| Formula | Symmetry | Method | Volume [Å³ per atom] | experiment |
|---|---|---|---|---|
| NaMgBO$_3$ | C2/c | r²SCAN | 9.8 | volume = 10.02 Å³/atom (295 K, diffraction) |
| scheelite HfGeO$_4$ | - | r2SCAN+rVV10 | 10.3 | volume = 10.34 Å³/atom (diffraction) |
| MnCo2Al4 | P4/mmm | r²SCAN | 13.4 | - |
| ErO(NO3) | Aem2, orthorhombic | r²SCAN | 12.5 | - |
| Mn$_3$O$_2$F$_4$ | P4$_2$/mnm | r²SCAN | 11.7 | - |
| Sc2HgN | P63/mmc | r²SCAN | 16.7 | - |
| ordered Mg$_{0.75}$Cd$_{0.25}$Se | P$\bar{4}$3m | r2SCAN+rVV10 | 26.6 | - |
| YTa$_2$N$_4$ | Cmcm | r²SCAN | 11.7 | - |
| Zn$_2$PI | I$\bar{4}$2d | HSE06 | 26.3 | - |
| ordered Cd$_{0.25}$Zn$_{0.75}$S | P$\bar{4}$3m | HSE06 | 21.3 | - |
| AgZn$_3$InS$_5$ | P1 | r²SCAN | 21.4 | - |
| ordered inverse spinel Zn$_2$SnO$_4$ | P4$_1$22 | r2SCAN+rVV10 | 11.5 | - |
| ordered Ga$_{0.875}$Al$_{0.125}$P | F$\bar{4}$3m | r²SCAN | 20.3 | - |
| Zr$_4$GeTe$_3$ | Pm$\bar{3}$m | r²SCAN | 24.0 | - |
| MnAl2Si | P63/mmc | r²SCAN | 13.7 | - |
| Cr2B | Fddd | PBEsol | 9.1 | Cr2B (I4/mcm): volume = 9.67 Å³/atom (diffraction) |
| Ni$_3$Si | P6$_3$/mmc | r²SCAN | 10.4 | - |
| K$_2$NaInP$_2$ | Ibam | HSE06 | 27.5 | volume = 27.34 Å³/atom (diffraction) |
| InSb(P$_2$O$_7$)$_2$ | Pna2$_1$ | r²SCAN | 12.8 | - |
| MgTi$_2$O$_2$(PO$_4$)$_2$ | P2$_1$/c | HSE06 | 11.6 | - |
| Hf$_3$ZrO | P$\bar{1}$ | r²SCAN | 18.5 | - |
| Fe$_{14}$CoGa | Cmmm | r²SCAN | 11.8 | - |
| Tb$_2$Rh$_2$Ge | C2/c | r²SCAN | 19.8 | - |
| Sc$_3$AlC$_4$ | Immm | r²SCAN | 11.6 | - |
| ScSbTe3 | R3m | HSE06+D3 | 28.9 | - |
| lisiguangite (BiCuPtS$_3$) | - | r2SCAN+rVV10 | 19.9 | volume = 20.32 Å³/atom (diffraction) |
| KCuS | Pnma | r²SCAN | 29.4 | - |
| TaIr$_5$ | P4/mmm | r2SCAN+rVV10 | 14.5 | - |
| TiW$_2$Si$_6$ | I4/mmm | r²SCAN | 13.6 | - |
| Cu$_2$Ti$_3$V(PO$_4$)$_6$ | P1 | r2SCANh | 12.2 | - |
| As4Se3 | Pnma | r²SCAN | 31.2 | - |
| Hf$_2$GaSi | P2$_1$/m | r²SCAN | 17.7 | - |